Calculated properties

crystal; symmetry; system; functional; remark; result; measured
Mn4Fe2Ga3; P-3m1; -; r2SCAN; -; "shear modulus of elasticity 45 GPa; E 118 GPa"; -
NbFeSi; Pnma; -; PBEsol; -; volume 13.2 Å3/atom; -
Mo1 O6 Sc2; No. 150; -; r2SCAN; -; "density ρ 4.47 g/cc; ΔE vs. competing phases 34 meV/atom; cohesive energy of the solid 6.49 eV/atom"; -
NaRu2O4; Pnma; double counting: following, bands: pbesol, kelvin: 600; PBEsol+DMFT at 600 K, paramagnetic; -; "DMFT gap in the paramagnetic phase 0.0 eV; DMFT mass enhancement 1.74; Sommerfeld coefficient γ per formula unit from DMFT 25.0 mJ/(mol K²); largest screened local moment along one axis from paramagnetic DMFT 0.73 μB; largest equal-time local moment along one axis in DMFT 1.65 μB"; -
B1 F5 Fe1; No. 15; -; r²SCAN+U; -; ΔHf -2.85 eV/atom; -
O6 Os1 Ti2; No. 14; -; r²SCAN+U; -; bulk modulus K 248 GPa; -
K3TiMn2As3S; Cm; -; r²SCAN+rVV10; -; net magnetization 0.00 μB per atom; -
Al1 Mn1 Sc1 Se4; No. 156; -; r²SCAN+rVV10; -; "density ρ 4.34 g/cc; ΔE vs. competing phases 73 meV/atom; cohesive energy of the solid 4.44 eV/atom; DOS at the Fermi level 0.15 per eV per atom"; -
ZnRh2O5; Pmn21; -; r2SCAN; -; ΔHf -1.11 eV/atom; -
Cs2 Mg3 Te4; No. 72; gap: G0W0, wavelength: 589, thickness: 500; r²SCAN+rVV10 with independent particles and G0W0's gap, where absorption reaches 1 per μm; 0.38 eV above the gap; E(α = 1 μm⁻¹) 4.66 eV; -
Cs1 Pa1 Se3; No. 63; -; HSEsol; -; "theoretical direct band gap 2.16 eV; density ρ 6.08 g/cc; ΔE vs. competing phases 8 meV/atom"; -
Ta3O4N; P21/m; -; r2SCAN; -; volume 11.8 Å3/atom; -
O5 Sn1 V2; No. 15; -; r²SCAN+U+rVV10; -; "density ρ 5.61 g/cc; ΔE vs. competing phases 30 meV/atom"; -
Ag2 Be1 O4 Si1 (100); No. 82; -; r2SCAN; -; surface energy σ 0.89 J m-2; -
h-BN; P63/mmc; -; r²SCAN+rVV10; -; volume 8.8 Å3/atom; volume = 9.04 Å³/atom (diffraction)
Al1 Au6 Si1; No. 15; -; r2SCAN; -; ΔHf -0.10 eV/atom; -
Ag2 Hf1 O3; No. 71; -; r2SCAN; -; theoretical direct band gap 0.84 eV; -
Al1 N1 O4; No. 169; -; HSE06; -; theoretical direct band gap 5.36 eV; -
BaCu4N2; Cmmm; -; r2SCAN; -; volume 16.3 Å3/atom; -
Ag1 O5 P1 Ru1; No. 15; -; r²SCAN+rVV10; -; "highest magnetic moment on any atom 0.69 μB; magnetic polarization J 0.00 T; energy change from FM to the most stable non-FM ordering -98 meV per magnetic atom"; -
Gd1 O1; No. 164; -; r2SCAN; -; "density ρ 7.27 g/cc; cohesive energy of the solid 6.46 eV/atom"; -
Be1 Cu1 O2; No. 92; -; r²SCAN+U; -; "shear modulus of elasticity 72 GPa; E 188 GPa"; -
Ba1 Mn1 O2; No. 122; -; r2SCAN; -; "maximum altermagnetic splitting ΔE_max 0.05 eV; average altermagnetic spin splitting 0.009 eV; energy of the lowest non-altermagnetic order relative to the lowest altermagnetic order 18.3 meV per magnetic atom"; -
Br1 I1 Zr1; No. 160; -; r²SCAN+D4; -; net magnetization 0.00 μB per atom; -